Task: estimate the HSE result for HfAuAl (F-43m).
Answer: theoretical direct gap E_g^dir 1.13 eV and crystallographic density D_x 10.93 g cm⁻³

Task: estimate the r²SCAN result for La2Al3GeH2 (P1).
Answer: net magnetization 0.00 μB/atom

Task: estimate the GGA-PBE result for MoOsB (Pnma).
Answer: net magnetization 0.00 μB/atom

Q: What does HSE give for PdTcF6 (P4_2nm)?
A: The maximum atomic magnetic moment μ_max is 1.73 μB, the saturation magnetic polarisation J_s is 0.10 T and the FM stabilisation energy against the most favourable competing order is -20 meV per magnetic atom.

Q: What does r2SCAN+U+rVV10 give for Cs2CrSnCl6 (I4/mmm)?
A: The formation enthalpy is -1.71 eV/atom.

Q: What does r²SCAN give for rubidium tetrafluoroaluminate (P4/mmm) (element: Al)?
A: The Al EFG V_zz is -2.65 10²¹ V/m², the η_Q(Al) is 0.00, the ²⁷Al nuclear quadrupole coupling constant C_Q is 9.40 MHz and the highest zero-field quadrupole transition frequency of aluminum-27 is 2.82 MHz.

Q: What does r2SCAN+U give for Rb2LiFeF6 (P4/mmm)?
A: The formation enthalpy is -2.90 eV/atom.

In experiments on LiCl (Fm-3m), the volume is 17.00 Å³/atom (diffraction).
Task: estimate the GGA-PBE result for lithium chloride (P6_3/mmc).
Answer: mean atomic volume 20.1 Å^3/atom

Q: What does r2SCAN+rVV10 give for K2CdO2 (I4/mmm)?
A: The crystallographic density D_x is 3.58 g cm⁻³, the decomposition energy ΔE_d (compound minus competing phases) is 66 meV atom⁻¹ and the E_coh is 3.04 eV/atom.

In the lab, GaSe (phase not stated) shows a density of 5.03 g/cm³ (298 K). In the lab, GaSe (ε, P-6m2) shows a smallest direct gap of 2.13 eV (single crystal, 4.2 K, magneto-optical absorption).
Q: What does HSE06+D3 give for gallium(II) selenide (C2/m)?
A: The theoretical direct gap E_g^dir is 1.76 eV, the crystallographic density D_x is 5.12 g cm⁻³ and the decomposition energy ΔE_d (compound minus competing phases) is 84 meV atom⁻¹.

Q: What does r2SCAN+U fit to orders give for K2CoPdF6 (P4/mmm)?
A: The Curie–Weiss temperature Θ_CW from exchange parameters fitted to magnetic orderings is -472 K and the MFA antiferromagnetic transition temperature T_N by energy-mapping analysis is 1126 K.

Task: estimate the r²SCAN result for LaIr2Ge2 (I4/mmm).
Answer: net magnetization 0.00 μB/atom

Task: estimate the r2SCAN+rVV10 result for Sr2Zn3As2O2 (I4/mmm).
Answer: mean atomic volume 17.3 Å^3/atom

Q: What does r2SCAN+U give for Ni3Fe9O16 (P2)?
A: The theoretical band-gap energy is 0.77 eV.

Q: What does r2SCAN+rVV10 give for LuHSe (P-6m2)?
A: The mean atomic volume is 15.4 Å^3/atom.

Task: estimate the r²SCAN result for LaAu4Sb2 (R-3m).
Answer: mean atomic volume 23.4 Å^3/atom

Task: estimate the r²SCAN result for γ-magnesium silver antimonide.
Answer: net magnetization 0.00 μB/atom

Q: What does GGA-PBE give for WOs2B6 (P6_3/mmc)?
A: The theoretical band-gap energy is 0.00 eV.

Q: What does r2SCAN+rVV10 give for KLaTe4 (P4/nbm)?
A: The compression modulus is 28 GPa.

Task: estimate the r2SCAN+rVV10 result for CsAu(CN)2 (R-3m).
Answer: formation enthalpy -0.07 eV/atom

Q: What does GGA-PBE give for U3IrPt2Sn3 (P-6)?
A: The mean atomic volume is 22.0 Å^3/atom.

Q: What does GGA-PBE give for Cs3CoI5 (Fm-3m)?
A: The formation enthalpy is -1.06 eV/atom.

Task: estimate the r2SCAN+rVV10 result for CsNbI3 (P6_3/mmc).
Answer: mean atomic volume 38.5 Å^3/atom

Q: What does HSE06 with spin-orbit coupling give for Cs2CuSb (Cmcm)?
A: The HSE06+SOC band gap is 1.86 eV, the VB-edge spin splitting Δ_v from HSE06 is 0.000 meV, the VBM Rashba splitting coefficient calculated with HSE06 is 0.00 eV Å, the CBM spin splitting (HSE06) is 0.000 meV, the α_R (CBM, HSE06) is 0.00 eV Å and the valley splitting at the valence band maximum (HSE06) is 0.000 meV.